First-principles data

VY2Te5 [P-1, No. 2] by r²SCAN+rVV10 => volume 30.1 Å³ per atom
Sn7PbS8 [R3, No. 146] by r²SCAN+rVV10 => volume 26.5 Å³ per atom
ZrTa5C2 [P21/m] by DFT (r2SCAN) => volume 15.3 Å³ per atom
CoCrThYSi4 [Pmmn, No. 59] by DFT (r2SCAN) => volume 17.5 Å³ per atom
IrGa2O5 [P2/m, No. 10] by DFT (r2SCAN) => volume 11.2 Å³ per atom
La5As4H [I4/m, No. 87] by DFT (r2SCAN) => volume 28.5 Å³ per atom
Ca2SnI3 [P3m1] by r²SCAN+rVV10 => volume 37.7 Å³ per atom
Rh2Si2Se [P2/m] by r²SCAN+rVV10 => volume 16.6 Å³ per atom
Pb2Au2La [P4/nmm, No. 129] by DFT (r2SCAN) => volume 26.7 Å³ per atom
Nb2TaN5 [C2/m, No. 12] by r²SCANh => volume 12.9 Å³ per atom
MnMgBaN2 [P4/nmm, No. 129] by DFT (r2SCAN) => volume 16.7 Å³ per atom
CoFe3V2O10 [P1] by r²SCAN+U => volume 11.3 Å³ per atom
ScCa3PS3 [P4/mmm, No. 123] by DFT (r2SCAN) => volume 21.9 Å³ per atom
Mg3W5Ag2 [P4/nmm] by DFT (r2SCAN) => volume 17.2 Å³ per atom
Zr2SrAs3 [P-3m1, No. 164] by SCAN => volume 23.1 Å³ per atom
Na2Mn(SeO4)2·2H2O [P2_1/c, No. 14] by r²SCAN+U => volume 11.2 Å³ per atom; vs expt.: volume 11.38 Å³/atom (diffraction)